With DFT-HSE06, we obtain for LaAlP2O6 (R-3m) (at 15 GPa) a computed band gap of 4.4 eV. Calculations on C6H5I2N (P2_12_12_1, no. 19) with HSEsol+SOC yield a computed band gap of 3.7 eV. With DFT-r2SCAN, we obtain for PbCdSeTe (P4/nmm, no. 129) (P = 4 GPa) (remark: doubtful: the gap is so narrow that the bands may be crossed or inverted) a computed band gap of 0.1 eV. With B3PW91, we obtain for Zn3S2Se (P6_3mc, no. 186) (P = 4 GPa) a computed band gap of 3.4 eV. Calculations on Be2CdTe3 (I4/mmm) with DFT-PBEsol yield a computed band gap of 0.0 eV. Calculations on C7H8S (P21) (+3.6% biaxial strain in the (010) plane) with M08-HX yield a computed band gap of 6.8 eV. With GW (G0W0 from PBEsol), we obtain for Al4CO4 (Cmc2_1, no. 36) (biaxial ε_∥ = -1%, (001) plane) a computed band gap of 5.8 eV. Calculations on SnPbSTe (P4/mmm, no. 123) with WC yield a computed band gap of 0.0 eV. With DFT-r2SCAN, we obtain for InAlPSb (P21/m) (+2% biaxial strain in the (001) plane, other dimensions held) a computed band gap of 0.0 eV. With DFT-HSE06, we obtain for In4Pd5Ni (C2/m, no. 12) (at the lattice parameters of NiAu5In4) a computed band gap of 0.0 eV. With DFT-r2SCAN, we obtain for LaCuGe (P63/mmc) (on the lattice of YbCuGe) a computed band gap of 0.0 eV. Calculations on naphthalene (C10H8) (P = 1.5 GPa) with HSE06+D3(BJ) (remark: doubtful: the cell isn't fully relaxed) yield a computed band gap of 3.8 eV. When C10H8 (P21/c) at ambient pressure is measured, the band gap is 5.5 eV (upper end of the quoted range of measured gaps). With DFT-PBEsol, we obtain for RuPt2Ni2Ga5 (P4mm) (at 4 GPa) a computed band gap of 0.0 eV. With TPSSh, we obtain for Ag2RuO2F4 (C2/m, no. 12) (biaxial ε_∥ = -3%, (010) plane) a computed band gap of 1.6 eV. With HSE06@PBE, we obtain for AlIn3As4 (Cm, no. 8) (P1 ordering, 46% unlike pairs) a computed band gap of 0.8 eV. Calculations on C8H2Cl4O4 (C2/m, no. 12) (P = 3 GPa) with DD-r2SCANH yield a computed band gap of 5.7 eV.